First-principles data

crystal & symmetry & system & method & remark & result & measured \\
\hline
Al2Ga4As3Sb3 & P3m1, trigonal & -1.5% (0001) biaxial strain & r²SCAN & - & strain component in the direction normal to (0001) 0.655 % & - \\
Cd4SSe2Te & Pmm2, orthorhombic & at a pressure of 2 GPa & r²SCAN & - & average volume per atom 28.4 Å³ per atom & - \\
Cd4PbSe5 & Imm2, orthorhombic & -3% axial strain in the [001] direction & GGA-PBEsol & - & average volume per atom 29.9 Å³ per atom & - \\
Ge2Sn3ZnO6 & P4mm & - & rVV10 & - & E_f -1.29 eV/atom & - \\
ZrMo2SiC4 & P3m1 & +0.5% biaxial strain in the (11-20) plane & r²SCAN & - & average volume per atom 13.0 Å³ per atom & - \\
PbGa3Co4 & P4/mmm, tetragonal & - & OFR2 & - & total magnetic moment per atom 0.09 μ_B/atom & - \\
Fe7Ni3 & C2/m & -1% uniaxial strain along [001] & MACE-MPA-0 (machine-learned potential) & - & average volume per atom 11.5 Å³ per atom & - \\
CrV2NbN4 & C2/m & - & MACE-MPA-0 (machine-learned potential) & - & E_f -0.85 eV/atom & - \\
PdInF6 & P-1 & - & SevenNet-0 (machine-learned potential) & - & B_0 24 GPa & - \\
rock-salt zirconium mononitride & Fm-3m, cubic & sheared by +1.5% between the [001] and [110] axes & MN15-L & - & mean density of states in a window of roughly ±0.2 eV centred on E_F 0.316 states/eV per atom; average v_F 10.67 10⁵ m/s & - \\
Zr5Sb4 & P63/mcm, hexagonal & - & PET-OMAD-S (machine-learned potential) & - & average volume per atom 21.5 Å³ per atom & - \\
lithium selenogallate (LiGaSe2) & P-4m2, tetragonal & - & r²SCAN0 & - & theoretical energy band gap 3.30 eV & LiGaSe2 (Pna21): band gap = 3.34 eV (single crystal, 298 K) \\
CS14 & R-3m, rhombohedral & at a pressure of 1 GPa & DFT-LDA & - & average volume per atom 20.5 Å³ per atom & CS14 (R-3m) at ambient pressure: volume = 25.30 Å³/atom (diffraction) \\
HfZrTaS6 & P3m1 & at 1 GPa & rev-vdW-DF2 & - & average volume per atom 20.5 Å³ per atom & - \\
Ni7PtCoFe3 & Pmmm, orthorhombic & - & SevenNet-0 (machine-learned potential) & - & average volume per atom 11.4 Å³ per atom & - \\
hexagonal promethium sesquioxide & - & - & GAM & 4f levels left out & theoretical lowest direct bandgap 4.361 eV & - \\
Ga2SSe2 & Immm, orthorhombic & - & WC & - & average volume per atom 20.5 Å³ per atom & - \\
Rb4ZrTiP4 & I222 & - & PET-OMat-S (machine-learned potential) & - & G_Hill 8.97 GPa; VRH-averaged elastic modulus E 23.50 GPa; Voigt-Reuss-Hill Poisson ratio ν_VRH 0.311; longitudinal acoustic velocity (polycrystalline average) 3.334 km/s; polycrystalline transverse sound velocity 1.747 km/s; Debye characteristic temperature from elastic data 179.2 K & - \\
Ni3Ru4Cu & P2/m, monoclinic & - & HSE & - & B_0 257 GPa & - \\
Cu2UF6 & P321 & - & HISS & - & average volume per atom 12.6 Å³ per atom & - \\
SrBa3Si2O8 & Amm2, orthorhombic & - & MACE-MPA-0 (machine-learned potential) & - & average volume per atom 13.9 Å³ per atom & - \\
Cs2LuScSe4 & R-3m & - & r²SCAN & - & average volume per atom 30.3 Å³ per atom & - \\
GaSc2F9 & P-3m1, trigonal & -2.4% axial strain in the [0001] direction & HSE & - & theoretical energy band gap 9.04 eV & - \\
AlTi4GeC2 & P-6m2, hexagonal & - & r²SCAN & - & mean density of states in a window of roughly ±0.2 eV centred on E_F 0.373 states/eV per atom; G_Hill 121.0 GPa; VRH-averaged elastic modulus E 288.2 GPa; C11 317.0 GPa; C12 76.89 GPa; C13 76.55 GPa & - \\
Al5Cu2Ag2Ni & Cm, monoclinic & - & PBEsol+DMFT & - & maximum dynamically screened moment of a d shell in the paramagnetic state 0.000 μB; largest instantaneous d-electron local moment 0.927 μB; quasiparticle mass enhancement factor m*/m_b 1.027 & - \\
BaB2O3F2 & P31m, trigonal & - & M05 & - & theoretical energy band gap 10.41 eV & - \\
FeCu4CoAl6 & Amm2 & - & HSE & - & mean density of states in a window of roughly ±0.4 eV centred on E_F 0.273 states/eV per atom & - \\
C3IN & P21/m, monoclinic & at a pressure of 3 GPa & HLE16 & doubtful & hole eff. mass (directional harmonic avg.) 4.960 m0 & - \\
Pt6Al & R-3 & - & PET-OMat-S (machine-learned potential) & - & E_f -0.26 eV/atom & - \\
YbLaSe2S & Cmc21, orthorhombic & +0.75% axial strain in the [010] direction & GGA-PBEsol & 4f levels left out & hole eff. mass (directional harmonic avg.) 0.491 m0; total energy per atom referenced to zero strain 0.218 meV/atom; uniaxial stress (tension positive) 0.401 GPa & - \\
Co6BGa2 & P-62m, hexagonal & - & GGA-PBEsol & - & mean density of states in a window of roughly ±0.2 eV centred on E_F 1.298 states/eV per atom; spin polarization around the Fermi energy -58.70 %; highest spin moment of any atom 1.099 μB & - \\
TaSiGe & P3112, trigonal & -1.6% axial strain in the [0001] direction & r²SCAN & - & mean density of states in a window of roughly ±0.2 eV centred on E_F 0.314 states/eV per atom; total energy per atom referenced to zero strain 5.449 meV/atom; uniaxial stress (tension positive) -7.382 GPa & - \\